Crystal	Space group	Case	Theory	Calculated band gap [eV]	experiment
tetragonal Bi2 Eu4 O1	I4/mmm	-	HSE06	0.00	-
tetragonal Cd1 Co1 Mg1 Nd2	P4/mmm	-	HSE06	0.00	-
tetragonal Au1 Ta3	P4/mmm	-	HSE06	0.00	Au1 Ta3 (A15, Pm-3n): band gap = 0 eV (a metal, no gap)
chalcopyrite ZnGeAs2	-	-	HSE12	1.31	band gap = 1.15 eV
orthorhombic Ag4 Pd1	Immm	-	optB86b-vdW	0.00	-
orthorhombic Al2 Co2 Pt2 Ta1 Ti1	Pmm2	SL with (m, n) = (1, 1)	v2-sregTM	0.00	-
cubic antiperovskite Ca3SiO	-	-	AM05	0.00	Ca3SiO (Pnma): band gap = 0.87 eV (powder, diffuse reflectance)
hexagonal Nb1 Te2	P-6m2	-	rVV10	0.00	Nb1 Te2 (C2/m): band gap = 0 eV (a metal, no gap)
fluorite CaF2	-	-	HSE06	9.35	band gap = 12.0 eV
hexagonal Ag1 Au4 Sr1	P-6m2	-	HSE06	0.00	-
monoclinic Ag1 Cu1 Mg1 Sn1 Te4	P2	SL with (m, n) = (2, 2)	HSE06	0.00	-
tetragonal Mn1 Ta2 V1	P4/mmm	-	optB88-vdW	0.00	-
tetragonal Bi1 Ga2 Sb1	P-4m2	SL with (m, n) = (4, 4)	PBEsol	0.00	-
orthorhombic Ge2 Ir1 Ni1	Pmc21	SL with (m, n) = (1, 1)	PBEsol+DMFT	0.00	-
Sc2BiSb	P3m1	2 + 2 superlattice	HSE06	0.00	-
monoclinic Li1 Na1 S4 Ti2	P2/m	SL with (m, n) = (1, 1)	HISS	0.00	-